Calculated properties

CuGaW2O8 [P2, monoclinic], neutral antisite Cu on the W sublattice (Cu_W) (6-fold site), 24-atom cell
functional: HSE06
calculated highest occupied to lowest unoccupied eigenvalue gap: 0.000 eV
total magnetization of the cell: 1 Bohr magnetons
maximum atom-resolved spin moment: 1.091 Bohr magnetons

MnNiCl2I2 [Cm, monoclinic], 2D sheet, 2 layers
functional: rev-vdW-DF2
avg. NN distance r_NN: 2.561 Å
thickness d from the bottommost to the topmost atom: 9.217 Å
mean interlayer distance: 6.221 Å

Mn2SiGe [P21, monoclinic], (100) face, 9.3 Å film
functional: PBE
avg. NN distance r_NN: 2.372 Å
slab thickness between the outermost nuclei: 8.033 Å
shortest interatomic distance: 2.321 Å

tetragonal FeTe [P4/nmm], sheet, 2 layers
functional: PBE
net spin moment: 1.02 μB/atom

MgCdZnS3 [Cmc21, orthorhombic]
functional: PBE+D3
remark: doubtful: it includes the strain energy of another functional's geometry
ΔE_f: -1.03 eV atom⁻¹

Si13C3 [Pm], Sb substituting for Si (site 11 of 13), 3.85% Sb
functional: PBE
DOS within ~0.4 eV of E_F: 0.161 states/eV per atom

CaCuP [P63/mmc, hexagonal], neutral missing Ca atom (v_Ca), 24-atom cell, from the pure elements
functional: r2SCAN+D3(BJ)
remark: doubtful: it includes the strain energy of another functional's geometry
energy of formation: 4.00 eV

W2AlN [P63/mmc, hexagonal], (10-10) face, 9.8 Å film
functional: PBE
electron work function: 4.43 eV

wurtzite InSb [P63mc, hexagonal], (10-10) face, 16.1 Å film
functional: MACE-MPA-0 (machine-learned potential)
surface energy per unit area: 0.37 J m⁻²

high tridymite (SiO2)
functional: PBE
a-axis lattice constant: 5.279 Å
lattice constant c: 8.616 Å
density: 1.919 g/cm3
avg. NN distance r_NN: 1.616 Å
mean separation ⟨d⟩ between silicon and its 4 closest neighbors: 1.616 Å
experiment: a = 5.052, c = 8.27 Å (diffraction), density 2.19 g/cm³ (high tridymite (hexagonal, Z = 4), above 420 C, crystallographic)

Co2Cu3 [Immm, orthorhombic], (001) face, 6.1 Å film
functional: PET-OMat-S (machine-learned potential)
surface energy per unit area: 1.80 J m⁻²

orthorhombic AgF2, 2D sheet, 1 layer
functional: PBE+D3(BJ)
electron work function: 7.09 eV

HfZr2TiN4 [R3m, rhombohedral], O incorporated on the N sublattice (O_N) (next to 3 Hf and 3 Ti), 1 in 16
functional: MACE-MPA-0 (machine-learned potential)
substitution energy: -1.55 eV

sinoite (Si2N2O), (010) face, 11.0 Å film
functional: LDA
calculated bandgap energy: 3.07 eV

Li4Ag4S3O [Imm2]
functional: PBEsol
remark: doubtful: it includes the strain energy of another functional's geometry
mixing enthalpy with respect to I4/mmm LiAgO and I4/mmm LiAgS: 36.88 meV/atom

NbPt2Se6 [P-3m1, trigonal], Bi incorporated on the Pt sublattice (Bi_Pt), 25% Bi
functional: LDA
DOS within ~0.4 eV of E_F: 0.450 states/eV per atom

Ga [Cmce], (010) surface, 7.6 Å film
functional: LDA
DOS within ~0.2 eV of E_F: 0.408 states/eV per atom

Ta2VC3 [Immm, orthorhombic], (001) face, 18.3 Å film
functional: PBE
DOS within ~0.2 eV of E_F: 0.512 states/eV per atom

Ge9Si7 [Pm, monoclinic], neutral missing Ge atom (v_Ge) (site 5 of 9), 32-atom cell, Ge-rich
functional: r2SCAN
remark: doubtful: it includes the strain energy of another functional's geometry
energy of formation: 2.73 eV

Au [Fm-3m, cubic]
functional: PBEsol
volume: 17.3 A^3/atom
experiment: volume 16.88 Å³/atom (293 K, diffraction)

TaNbN2 [P-3m1], neutral B interstitial, 32-atom cell
functional: PBEsol
DOS within ~0.4 eV of E_F: 0.212 states/eV per atom

Al4AsSb3 [R3m, rhombohedral], (11-20) face, 8.5 Å film
functional: r2SCAN
avg. NN distance r_NN: 2.573 Å
slab thickness between the outermost nuclei: 7.159 Å
shortest interatomic distance: 2.417 Å

SnGe3 [Fmm2, orthorhombic], Ga incorporated on the Sn sublattice (Ga_Sn), 1 in 8
functional: PET-OMAD-S (machine-learned potential)
substitution energy: -0.13 eV

CdIn2Se3S [P1, triclinic]
functional: PBEsol
m_h* (harmonic average over directions): 0.256 m₀
mixing enthalpy with respect to I-4 CdIn2Se4 and I-4 CdIn2S4: 1.612 meV/atom

RbMoRuAs2 [I-4m2, tetragonal], (100) face, 5.8 Å film
functional: PBE
DOS within ~0.2 eV of E_F: 1.098 states/eV per atom

Zr2Ta5C7 [P-1, triclinic], W incorporated on the Ta sublattice (W_Ta) (site 1 of 3), 1 in 10
functional: PET-OMat-S (machine-learned potential)
substitution energy: 1.75 eV

YP [Fm-3m, cubic], (001) face, 5.6 Å film
functional: PBE
remark: doubtful: it includes the strain energy of another functional's geometry
surface energy per unit area: 0.74 J m⁻²

InBi [P4/nmm], (100) surface, 7.5 Å film
functional: WC
remark: doubtful: it includes the strain energy of another functional's geometry
surface energy per unit area: 0.50 J m⁻²

pyrite-type CdS2 [Pa-3, cubic], (001) face, 12.6 Å film
functional: PBEsol
surface energy per unit area: 0.31 J m⁻²

In2Al3As5 [R3m, rhombohedral], (11-20) face, 4.1 Å film
functional: PBEsol
CBM depth below vacuum: 3.72 eV

hexagonal ZnTiO3
functional: PBEsol
a-axis lattice constant: 5.064 Å
lattice constant c: 13.83 Å
density: 5.233 g/cm3
avg. NN distance r_NN: 1.899 Å
shortest interatomic distance: 1.870 Å
experiment: a = 5.077, c = 13.92 Å (ecandrewsite (ilmenite type), powder), density 5.12 g/cm³ (298 K)

SrCdSnH2 [P3m1]
functional: RPBE
remark: doubtful
elastic constant C44: 21.37 GPa
VRH Poisson's ratio: 0.236
polycrystalline longitudinal elastic wave velocity v_l: 3.346 km/s
transverse acoustic velocity v_T in polycrystalline form: 1.967 km/s
Debye temperature derived from elastic moduli: 236.2 K